Within DFT (LDA), GaBPSb (P3m1) (+1.6% biaxial strain in the (10-10) plane) is found to have a volume per atom of 19.1 Å3/atom.

thortveitite-type magnesium pyroarsenate was studied in PET-OMat-S (machine-learned potential), where its volume per atom equals 12.3 Å3/atom. Measurements on Mg2As2O7 (C2/m) find a volume of 11.77 Å³/atom (diffraction).

Within DFT-PBE, orthorhombic-II hafnia (pressure: 1.5 GPa) is found to have a volume per atom of 10.0 Å3/atom. Experimentally, HfO2 (P21/c) at ambient pressure has a volume of 11.53 Å³/atom (diffraction).

thortveitite-type yttrium pyrosilicate (uniaxial [001] strain of +0.8%) was studied in DFT-PBE, where its volume per atom equals 13.4 Å3/atom. In the lab, unstrained Y2Si2O7 (C2/m) shows a volume of 12.92 Å³/atom (280 K, diffraction).

ordered Ga0.5Al0.5Bi (P-4m2) was studied in PET-MAD-S 1.6 (machine-learned potential), where its volume per atom equals 32.3 Å3/atom.

Within DFT-PBEsol, In5GaAs6 (P-4m2) is found to have a volume per atom of 27.3 Å3/atom.

ordered In0.5Ga0.5As (Cm) (uniaxial [010] strain of -0.8%) was studied in PET-OMat-S (machine-learned potential), where its volume per atom equals 26.5 Å3/atom.

Al13Os4 (C2/m) was studied in DFT-PBEsol, where its volume per atom equals 15.2 Å3/atom.

rock-salt scandium mononitride (Fm-3m) (+3% isotropic strain within the (001) plane) was studied in DFT-PBEsol, where its volume per atom equals 11.7 Å3/atom. Experimentally, unstrained ScN (Fm-3m) has a volume of 10.94 Å³/atom (diffraction).

Within DFT-PBEsol, TiPtSi (Pnma) (-4.5% isotropic strain within the (001) plane) is found to have a volume per atom of 13.8 Å3/atom.

Within DFT-PBEsol, TeSe5 (P1) (-1% uniaxial strain along [001]) is found to have a volume per atom of 25.2 Å3/atom.

4H-SiC (P63mc) (started as P63mc (form 2)) was studied in PET-MAD-S 1.6+D3(BJ) (machine-learned potential), where its volume per atom equals 10.2 Å3/atom. In the lab, SiC (51-layer polytype, R3m) shows a volume of 10.34 Å³/atom (diffraction).

TiMoAlC (P-3m1) (pressure: 4 GPa) was studied in DFT-PBEsol, where its volume per atom equals 13.0 Å3/atom.

Within DFT-PBE, Ba2PbHf3O9 (P4/mmm) (pressure: 4 GPa) is found to have a volume per atom of 14.3 Å3/atom.

Ta2GeC (P3m1) was studied in DFT-PBE, where its volume per atom equals 17.2 Å3/atom.

Within DFT (LDA), TlInClBr (P4mm) (uniaxial [001] strain of +1%) is found to have a volume per atom of 27.0 Å3/atom.

InTaN2O (C2/m) (at 3 GPa) was studied in DFT-PBEsol, where its volume per atom equals 11.9 Å3/atom.

Within DFT-PBE, InSbTe3 (Immm) (pressure: 4 GPa) is found to have a volume per atom of 29.6 Å3/atom.

Within MACE-MPA-0 (machine-learned potential), ErPt5 (P6/mmm) (uniaxial [11-20] strain of -1.6%) is found to have a volume per atom of 18.2 Å3/atom.

TiWO5 (Amm2) (+2.4% isotropic strain within the (010) plane) was studied in PET-OMAD-S (machine-learned potential), where its volume per atom equals 13.3 Å3/atom.

Within DFT (LDA), elpasolite cesium silver bismuth chloride (-2.4% isotropic strain within the (111) plane) is found to have a volume per atom of 28.7 Å3/atom. When unstrained Cs2AgBiCl6 (Fm-3m) is measured, the volume is 31.43 Å³/atom (293 K, diffraction).

Ag5CuSn2 (Pm) (+1.6% isotropic strain within the (001) plane) was studied in DFT-PBEsol, where its volume per atom equals 17.7 Å3/atom.

Within PET-OMAD-S (machine-learned potential), ordered Cd0.5Hg0.5S0.5Se0.5 (P3m1) is found to have a volume per atom of 26.7 Å3/atom.

Zr2GaS3 (P-3m1) (pressure: 0.5 GPa) was studied in MACE-MPA-0 (machine-learned potential) (remark: doubtful: it relaxed to a cell whose proportions differ from the given one's by over 8%), where its volume per atom equals 19.7 Å3/atom.

Within DFT-PBE, kagome LuMn6Sn6 (P6/mmm) (spin polarisation off) is found to have a volume per atom of 16.8 Å3/atom.

Cd3Zn5S8 (P3m1) (+3% uniaxial strain along [1-100]) was studied in DFT (r2SCAN), where its volume per atom equals 21.9 Å3/atom.

Within SevenNet-l3i5 (machine-learned potential), ScInO3 (R3c) is found to have a volume per atom of 12.6 Å3/atom.

WVO4 (Cmmm) (spin polarisation off) was studied in vdW-DF2, where its volume per atom equals 11.2 Å3/atom.

Li2Co2O3 (P43212) was studied in PBE+U, where its volume per atom equals 10.6 Å3/atom.

TiSi4C5 (R3m) (pressure: 2 GPa) was studied in GFN1-xTB (tight binding), where its volume per atom equals 11.2 Å3/atom.

Mo2CoS4 (C2/m) was studied in DFT-PBEsol, where its volume per atom equals 14.6 Å3/atom. In the lab, it shows a volume of 15.82 Å³/atom (diffraction).

Al2TaVO8 (P2) was studied in DFT-PBE, where its volume per atom equals 9.8 Å3/atom.